An atomically thin sheet of NiCoBr4 in P2/m (1-layer) was studied in rev-vdW-DF2 (remark: doubtful: the gap is so narrow that the bands may be crossed or inverted), where its computed band gap equals 0.02 eV. columbite-type SnO2 was studied in DFT-LDA, where its computed band gap equals 1.02 eV. Measurements on SnO2 (Pbcn) find a band gap of 3.74 eV (film, optical transmission). the (10-10) Hg2Na surface in P6/mmm (13.5 Å thick) was studied in DFT (PBE), where its computed band gap equals 0.00 eV. As measured, bulk Hg2Na (hexagonal, P6/mmm) has a band gap of 0 eV (a metal, no gap). Within DFT-LDA, the (100) surface of NiCuAl in Imm2 (5.5 Å film) is found to have a computed band gap of 0.00 eV. An atomically thin sheet of SnZrS4 was studied in DFT (PBE), where its computed band gap equals 0.27 eV. Within r2SCAN meta-GGA, the (11-20) NbSiC2 surface in P63mc (8.0 Å thick) is found to have a computed band gap of 0.00 eV. An atomically thin sheet of Zn2PBr in R3m (1-layer) was studied in HSE06 hybrid DFT, where its computed band gap equals 1.27 eV. Within GLLB-SC, the (010) Ta2O5 surface in Cmmm (19.5 Å thick) is found to have a computed band gap of 2.92 eV. As measured, bulk Ta2O5 (phase not stated) has a band gap of 4.0 eV (approximate). Within DFT (PBEsol), the (11-20) ZnScInO4 surface in R3m (3.4 Å thick) is found to have a computed band gap of 2.41 eV. the (10-10) wurtzite MgTe surface (12.0 Å thick) was studied in HSE06@PBE, where its computed band gap equals 3.19 eV. In the lab, bulk MgTe (β, wurtzite, P63mc) shows a band gap of 3.49 eV (direct). Within HSE06 hybrid DFT, AlN in Fm-3m is found to have a computed band gap of 6.00 eV. In experiments on AlN (adamantine, P63mc), the band gap is 6.2 eV (300 K). NaCl-type LaSe was studied in DFT (PBE), where its computed band gap equals 0.00 eV. Experimentally, it has a band gap of 0 eV (NaCl type, a metal, no gap). the (010) ZnMg2O3 surface in Immm (4.2 Å thick) was studied in DFT-LDA, where its computed band gap equals 2.24 eV. Within HSE06+D3(BJ), the (010) surface of H-LaBO3 in P21/m (7.7 Å film) is found to have a computed band gap of 5.31 eV. Within HSE06@PBE, an atomically thin sheet of 6H-PbI2 (2-layer) is found to have a computed band gap of 3.08 eV. As measured, PbI2 (R-3m) has a band gap of 2.98 eV (film, 1 layer, scanning tunnelling spectroscopy). the (001) ullmannite-type PdSbS surface in P213 (6.3 Å thick) was studied in DFT (PBE), where its computed band gap equals 0.00 eV. Within HSE06 hybrid DFT, HgZn4Se3Te2 in R3m is found to have a computed band gap of 0.41 eV. the (100) In3PAs2 surface in I-4m2 (8.5 Å thick) was studied in r2SCAN meta-GGA, where its computed band gap equals 1.26 eV. Experiment gives bulk In3PAs2 (alloy, F-43m) a band gap of 0.7 eV (0 K, transmission edge and photoluminescence). NiCo3Fe8Mn4 in I4mm was studied in r2SCAN meta-GGA, where its computed band gap equals 0.00 eV. Within HSE06 hybrid DFT, the (001) rock-salt PbTe surface in Fm-3m (9.7 Å thick) is found to have a computed band gap of 1.21 eV. In experiments on bulk PbTe (Fm-3m), the band gap is 0.31 eV (direct). An atomically thin sheet of ordered Sn0.75Ge0.25Se was studied in DFT (PBEsol), where its computed band gap equals 0.86 eV. The (11-20) surface of InGaN2 in P3m1 (10.0 Å film) was studied in DFT (PBEsol), where its computed band gap equals 0.78 eV. Experiment gives In0.5Ga0.5N (alloy, wurtzite, P63mc) a band gap of 1.75 eV (film, 295 K, optical absorption). the (001) orthorhombic MgLiN surface (7.5 Å thick) was studied in DFT (PBEsol), where its computed band gap equals 0.15 eV. As measured, bulk MgLiN (alloy, Fm-3m) has a band gap of 3.2 eV (photoacoustic spectroscopy). Within PBE+D3(BJ), an atomically thin sheet of ordered InSe0.5S0.5 in P-3m1 (3-layer) is found to have a computed band gap of 1.03 eV.